compound & space group & case & method & volume [Å³/atom] & experimental value \\
\hline
RuNb$_5$SiGe & Pmm2 & periodic 1/1 multilayer & DFT-r2SCAN & 16.1 & - \\
SrSiO$_3$ & Pm$\bar{3}$m & - & DFT (LDA) & 9.6 & SrSiO3 (C2/c): volume = 14.87 Å³/atom (293 K, diffraction) \\
ordered NbSn$_{0.5}$Si$_{0.5}$As & P$\bar{4}$m2 & periodic 1/1 multilayer & DFT-r2SCAN & 18.0 & - \\
TaNbPd & P4/mbm & 1 + 1 superlattice & DFT-r2SCAN & 17.4 & - \\
TiSrO$_3$ & Amm2 & - & DFT-PBEsol & 11.8 & TiSrO3 (Pm-3m): volume = 11.85 Å³/atom (diffraction) \\
ordered HfRuSi$_{0.5}$Ge$_{0.5}$ & P$\bar{6}$m2 & periodic 1/1 multilayer & MACE-MPA-0 (machine-learned potential) & 16.4 & - \\
ordered TiIrSi$_{0.5}$Ge$_{0.5}$ & P$\bar{6}$m2 & - & PET-OMat-S (machine-learned potential) & 14.9 & - \\
CaBiSbO4 & Cm & 1 + 1 superlattice & MACE-MPA-0 (machine-learned potential) & 17.7 & - \\
CrCu$_2$SbTe$_4$ & R$\bar{3}$m & periodic 1/1 multilayer & DFT-r2SCAN & 31.1 & - \\
TiWRu6Al4 & Pmma & 2 + 2 superlattice & PET-MAD-S 1.6 (machine-learned potential) & 13.8 & - \\
A15 Nb$_3$Sb & - & - & DFT-r2SCAN & 18.4 & volume = 18.19 Å³/atom (diffraction) \\
ordered ZrIn$_{0.5}$Ga$_{0.5}$ & Cmmm & - & OFR2 & 19.9 & - \\
lautite (CuAsS) & Pnma & - & PET-OMAD-S (machine-learned potential) & 18.9 & volume = 19.35 Å³/atom (298 K, diffraction) \\
MoPd2 & I4/mmm & - & DFT-PBEsol & 14.6 & - \\
NiCoSi & Pnma & - & DFT-PBEsol & 10.4 & - \\
Hf$_4$C & Pm$\bar{3}$m & - & DFT-PBEsol & 18.3 & - \\